{"compound": "tetragonal lithium aluminum telluride", "space_group": "I4̄2d, tetragonal", "system": "(110) facet, atoms: as cut", "method": "HSE06, as a correction to r2SCAN+rVV10", "HSE06-calculated ionization energy (IE) [eV]": 5.59, "E_vac − EC (HSE06) [eV]": 2.65}
{"compound": "spinel CoFe2O4", "space_group": "Fd-3m", "system": "gap: HSE06, wavelength: 589, thickness: 500", "method": "r2SCAN+U with independent particles and HSE06's gap, at long wavelengths", "n(0) (IPA)": 2.23, "IPA birefringence Δn(0) in the static limit": 0.000, "measured": "refractive index = 2.48 (at 589 nm)"}
{"compound": "CaPdSb", "space_group": "Pnma", "system": "(101) surface", "method": "r2SCAN meta-GGA", "surface energy γ [J/m^2]": 0.71}
{"compound": "orthorhombic La₃Cu₄Si₄", "space_group": "Immm, orthorhombic", "system": "(114) facet", "method": "r2SCAN meta-GGA", "surface energy γ [J/m^2]": 1.21}
{"compound": "YSb3Se6", "space_group": "P21/m", "method": "r2SCAN meta-GGA", "V/N [Å³ per atom]": 28.8}
{"compound": "orthorhombic LiRu₃Al₄", "space_group": "Pmmm, orthorhombic", "method": "DFT-LDA", "modulus of rigidity (G) [GPa]": 97, "Young's modulus of elasticity [GPa]": 246}
{"compound": "AlB2-type TiB2", "space_group": "P6/mmm", "method": "r2SCAN meta-GGA", "V/N [Å³ per atom]": 8.5, "measured": "volume = 8.55 Å³/atom (diffraction)"}
{"compound": "orthorhombic LaSb₃O₉", "space_group": "Cmcm, orthorhombic", "method": "r2SCAN meta-GGA", "formation energy per atom [eV atom⁻¹]": -2.01}
{"compound": "tetragonal Zn₆GeSi₂Se₁₂", "space_group": "I4̄2m, tetragonal", "system": "Vac_Se[0]", "method": "r2SCAN meta-GGA", "vacancy-induced change in total magnetic moment [Bohr magnetons]": 0.00}
{"compound": "La2ZrO5", "space_group": "Pnma", "method": "HSE06 hybrid DFT", "computed electronic band gap [eV]": 5.58}
{"compound": "rhombohedral BaSn₂P₂", "space_group": "R3̄m, rhombohedral", "method": "derived from HSE06, and from the study of doping limits (r2SCAN+rVV10, against HSE06's band edges)", "energy difference between the n-type and p-type doping limits [eV]": 1.56}
{"compound": "orthorhombic CsTaWO₆", "space_group": "Imma, orthorhombic", "method": "DD-r2SCANH with spin-orbit coupling", "minimum direct energy gap less the fundamental gap with the dielectric-dependent hybrid DD-r²SCANH [eV]": 0.15}
{"compound": "InGa2N3", "space_group": "Cmc21", "method": "a search for surface states (r2SCAN)", "remark": "may differ on a face or cut of like energy", "computed extension of empty surface states into the gap from the conduction band edge [eV]": 0.09, "computed in-gap extent of occupied surface states above the bulk VBM [eV]": 0.10, "computed combined extension of occupied and unoccupied surface states into the gap [eV]": 0.20}
{"compound": "monoclinic Al₁₆CrSn₇O₃₂", "space_group": "Cm, monoclinic", "method": "r2SCAN meta-GGA", "incompressibility [GPa]": 75}
{"compound": "rhombohedral UTaC₂", "space_group": "R3̄m, rhombohedral", "system": "(101̄4) facet", "method": "r2SCAN meta-GGA", "non-dissociative H₂O adsorption energy with the r2SCAN functional [eV]": -0.79}
{"compound": "Ta4BeB3", "space_group": "Amm2", "method": "r2SCAN meta-GGA", "incompressibility [GPa]": 275}